First-principles data

formula, space group, system, measured, method, remark, ω_max(Γ) [cm-1]
cubic NbRu2Ti, "Fm-3m, #225", -, -, PET-MAD-S 1.6 (machine-learned potential), without LO-TO splitting, 247
orthorhombic KBiCrO3, "Imm2, #44", -, -, MACE-MPA-0 (machine-learned potential), doubtful: it relaxed to a cell whose proportions differ from the given one's by over 8%; without LO-TO splitting, 518
orthorhombic TiW, "Cmmm, #65", -, -, EAM (force field), without LO-TO splitting, 285
orthorhombic ordered Sc0.8In0.2N, "Immm, #71", -, -, SevenNet-0 (machine-learned potential), without LO-TO splitting, 591
hexagonal lead monosulfide, "P63mc, #186", -, "PbS (Fm-3m): highest zone-centre phonon 65.04 cm⁻¹ (300 K, zone-centre TO phonon)", r²SCAN+rVV10, without LO-TO splitting, 248
MgCdI4, -, sheet, -, GGA-PBEsol, without LO-TO splitting, 247
tetragonal Ti3C2F, "P-4m2, #115", -, -, PET-OMat-S (machine-learned potential), without LO-TO splitting, 574
α-cristobalite SiO2, P41212, -, "highest zone-centre phonon 1196 cm⁻¹ (powder, infrared spectroscopy)", GGA-PBE, without LO-TO splitting, 1173
B2 RuTa, Pm-3m, -, -, GGA-PBEsol, without LO-TO splitting, 145
LuAgSeTe, R3m, -, -, PET-OMat-S+D3(BJ) (machine-learned potential), without LO-TO splitting, 152
tetragonal InSnTe2, "P4/mmm, #123", (001)-plane biaxial strain: -1%, -, r²SCAN, without LO-TO splitting, 92
orthorhombic MnFe2Co, "Pmmm, #47", -, -, PET-OMat-S (machine-learned potential), without LO-TO splitting, 244
hexagonal ordered Na0.5Li0.5Te, "P63/mmc, #194", at p = 1.5 GPa, -, SevenNet-0+D3(BJ) (machine-learned potential), doubtful: it relaxed to a cell whose proportions differ from the given one's by over 8%; without LO-TO splitting, 232
Sc2InGaO6, P-3m1, "+1.5% uniaxial strain along [0001], other dimensions held", -, GGA-PBE, without LO-TO splitting, 623
B2 iron rhodium, -, -, -, PET-OMat-S (machine-learned potential), without LO-TO splitting, 191
Zn2NBr, -, "2D slab, -1% in-plane biaxial strain", -, PET-OMat-S (machine-learned potential), without LO-TO splitting, 580
wurtzite InN, P63mc, -1.2% biaxial strain in the (0001) plane, "InN (F-43m): highest zone-centre phonon 457 cm⁻¹ (film, Raman scattering)", PET-OMat-S (machine-learned potential), without LO-TO splitting, 547
tetragonal YSc2InN4, "P4mm, #99", -, -, GGA-PBEsol, without LO-TO splitting, 606
Ba2TiRuO6, C2/m, -, -, MACE-MPA-0 (machine-learned potential), without LO-TO splitting, 612
monoclinic PbSi5N8, "Pm, #6", -, -, MACE-MPA-0 (machine-learned potential), without LO-TO splitting, 922
trigonal BaGaGeH, "P3m1, #156", "+4.5% biaxial strain parallel to (11-20), zero out-of-plane strain", -, GGA-PBE, without LO-TO splitting, 1039
cubic Mg2AgCd, "Fm-3m, #225", at p = 2 GPa, -, PET-MAD-S 1.6 (machine-learned potential), without LO-TO splitting, 239
B2 CoGa, -, (110)-plane biaxial strain: +3%, -, GGA-PBEsol, without LO-TO splitting, 254
trigonal ordered ZnS0.5Se0.5, "P3m1, #156", -, -, GGA-PBEsol, without LO-TO splitting, 303
rhombohedral ordered GeS0.5Se0.5, "R-3m, #166", -, -, SevenNet-0 (machine-learned potential), without LO-TO splitting, 173
rock-salt NaF, Fm-3m, -, highest zone-centre phonon 250.5 cm⁻¹, r²SCAN, doubtful; without LO-TO splitting, 268
tetragonal HfPd2, "I4/mmm, #139", (001)-plane biaxial strain: +1.6%, -, GGA-PBE, without LO-TO splitting, 186
cubic ZnTiAg2, "Fm-3m, #225", -, -, PET-OMAD-S (machine-learned potential), without LO-TO splitting, 215
orthorhombic boron nitride, "Fmm2, #42", "ε_[010] = -2%, uniaxial", "unstrained BN (hexagonal, AA' stacking, P63/mmc): highest zone-centre phonon 1366 cm⁻¹ (Raman spectroscopy)", GFN1-xTB (tight binding), without LO-TO splitting, 1255
hexagonal AlB7As8, "P-6m2, #187", -, -, GFN1-xTB (tight binding), without LO-TO splitting, 852
trigonal NbTaC, "P3m1, #156", -, -, SevenNet-l3i5 (machine-learned potential), without LO-TO splitting, 653
HfSi5C6, R3, -, -, PET-OMAD-S (machine-learned potential), without LO-TO splitting, 847